BaAu [P63/mmc]
functional: HSE03
calculated band gap: 0.0 eV

Al<sub>2</sub>PSb [P3m1, no. 156], (0001)-plane biaxial strain: +3%
functional: DFT-r2SCAN
remark: without LO-TO splitting
highest zone-center phonon: 407 cm⁻¹

lithium zinc phosphate (LiZnPO<sub>4</sub>) [I-4, no. 82]
functional: optB88-vdW+U
volume: 12 Å³ per atom
experimental value: LiZnPO4 (Cc): volume = 12.02 Å³/atom (diffraction)

LiSrP [P-6m2], +1.2% biaxial strain in the (11-20) plane
functional: DFT-HSE06
volume: 23 Å³ per atom